First-principles data

formula & symmetry & case & functional & remark & calculated band gap [eV] & measured \\
\hline
Nb$_2$Co & - & (101)-oriented slab, about 10 Å thick, with Mn for the outermost Co & HSE06 & - & 0.00 & - \\
Ca2MgO3 & Immm & - & GW (G₀W₀@PBEsol) & - & 5.89 & - \\
hexagonal ScAgGa & P-62m, #189 & - & HSE06 & - & 0.00 & - \\
Co$_2$PtNi$_2$ & - & (001)-oriented slab, about 8 Å thick ({110} on the underlying tetragonal axes), with Mn for the outermost Co & HSE06 & - & 0.00 & - \\
rhombohedral Ni$_3$Au$_2$In$_2$ & R-3m, #166 & - & r2SCAN & - & 0.00 & - \\
tetragonal TiIn$_3$(100) surface & I4/mmm, #139 & 4.2 Å film & HISS & - & 0.00 & - \\
orthorhombic LaAuAl & Imm2, #44 & - & HSE12s & - & 0.00 & - \\
Sr2Cu2Zn & Immm & (100) surface, 6.3 Å film & HISS & - & 0.00 & - \\
PdNi3B2 & Fmm2 & (110) surface, 5.6 Å film & r2SCAN & - & 0.00 & - \\
Ca4H3F5 & Pm & - & HSE06 & - & 5.88 & - \\
orthorhombic Mo$_3$CoNi$_2$Si$_3$(100) surface & Imm2, #44 & 3.7 Å film & HSE12 & - & 0.00 & - \\
tetragonal Fe$_2$PdB$_2$ & P4/mbm, #127 & - & LDA & - & 0.00 & - \\
triclinic Sr$_4$Ni$_4$Sb$_3$AsN$_2$ & P1, #1 & - & HSE06 & - & 0.00 & - \\
tetragonal CsTl$_2$NbTe$_4$(100) surface & I-42m, #121 & 8.2 Å film & HISS & - & 2.31 & - \\
tetragonal Sc$_5$Sb$_4$S & I4/mmm, #139 & - & PBEsol & - & 0.00 & - \\
PbSi2Ge3 & C2221 & - & B3PW91 & - & 0.94 & - \\
monoclinic indium monotelluride & C2/m, #12 & - & HSE06+D3(BJ) & - & 0.93 & InTe (tetragonal TlSe-type, I4/mcm): band gap = 0.4 eV (77 K, scanning tunnelling spectroscopy) \\
rhombohedral Ta$_3$Nb$_3$Pt$_2$(10-10) surface & R32, #155 & 8.4 Å film & HSE03 & - & 0.00 & - \\
monoclinic Al$_2$Ga$_3$N$_3$As$_2$ & C2, #5 & - & HSE06 & - & 1.91 & - \\
Sc2BiSe & R-3m & (10-10) surface, 3.4 Å film & HSE06 & - & 0.00 & - \\
monoclinic zirconium monoxide & C2/m, #12 & - & PBEsol & - & 0.00 & - \\
hexagonal titanium monoselenide(11-20) surface & P-6m2, #187 & 6.7 Å film & PBEsol & doubtful: the gap is so narrow that the bands may be crossed or inverted & 0.08 & - \\
Cu2ZnGeS2Se2 & Pmn21 & (110) surface, 10.0 Å film & LDA & - & 0.95 & Cu2ZnGeS2Se2 (alloy, I-4): band gap = 1.69 eV (film, external quantum efficiency edge) \\
orthorhombic TaNbNi(100) surface & Fddd, #70 & 7.5 Å film & HSE06 & - & 0.00 & - \\